Simulation summary

zinc-blende Sn0.5Ge0.5 by DFT (r2SCAN) (remark: doubtful: it includes the strain energy of another functional's geometry) => heat of formation 0.03 eV atom⁻¹
CMoSiV in P3m1 by DFT-PBEsol => basal-plane ρλ 10.83 10⁻¹⁶ Ω m², ρλ figure of merit for c-axis transport 13.33 10⁻¹⁶ Ω m²
Mn2SSe in R-3m, spins alternating (10-10) planes by DFT-PBE => total magnetic moment per atom 0.00 μB/atom
face-centered cubic titanium by optB88-vdW => speed of sound (longitudinal, polycrystalline) 5.851 km s⁻¹, transverse acoustic velocity v_T in polycrystalline form 2.771 km s⁻¹, Debye temperature derived from elastic moduli 360.9 K [expt.: Ti (P63/mmc): longitudinal speed of sound = 6000 m/s (293 K), transverse speed of sound = 3125 m/s (298 K); Ti (α, A3, P63/mmc): Debye temperature = 415 K]
SiCO4 in Cmmm, at 20 GPa by DFT (LDA) => mean atomic volume 6.4 A^3/atom
GaIn6N7 in R3m by MS2 => calculated bandgap 0.00 eV
strontium lanthanum gallate in I4mm by DFT-PBE => mean atomic volume 13.8 A^3/atom
CuAu-type In0.5Ga0.5P by LAK => mean atomic volume 23.8 A^3/atom
WC-type NbN in P-6m2 by DFT-PBE => lowest zone-center optical phonon frequency (negative if imaginary) 503.5 cm^-1
bcc cobalt by rev-vdW-DF2 => electronic density of states near the Fermi level (within about 0.2 eV) 1.526 states/eV per atom, avg. Fermi velocity v_F 3.069 10⁵ m/s, spin polarisation near the Fermi level -81.53 %, maximum atom-resolved spin moment 1.694 μB [expt.: Co (Im-3m): ordered moment = 1.7 μB (film, for Co)]
O2SeSrTi in Pmm2, at a pressure of 2.5 GPa by DFT (LDA) => mean atomic volume 16.1 A^3/atom
Ga3As2P in P3m1 by GFN1-xTB (tight binding) => mean atomic volume 23.5 A^3/atom
O9Pb3Ti2Zr in Pm by SevenNet-l3i5+D3(BJ) (machine-learned potential) => lowest zone-center optical phonon frequency (negative if imaginary) 37.39 cm^-1
LuYO2F2 in R3m by DFT-PBEsol => density 7.344 g cm⁻³, average nearest-neighbor distance 2.276 Å, unit-cell edge length a 3.742 Å, c-axis lattice parameter 18.68 Å, ⟨d⟩ from the Lu site to its 8 NNs 2.307 Å
silicon diselenide in Ibam, under uniaxial strain of -3.6% in the [001] direction, other dimensions fixed by r²SCAN+D3(BJ) => electron effective mass m* 0.66 m₀
AlBaSn in P-6m2, in the BaAlGe lattice by PET-MAD-S 1.6 (machine-learned potential) => Voigt–Reuss–Hill shear modulus 37.42 GPa, VRH-averaged elastic modulus E 95.63 GPa, single-crystal elastic constant C11 145.2 GPa, single-crystal elastic constant C12 73.34 GPa, single-crystal elastic constant C13 38.49 GPa, single-crystal elastic constant C33 88.96 GPa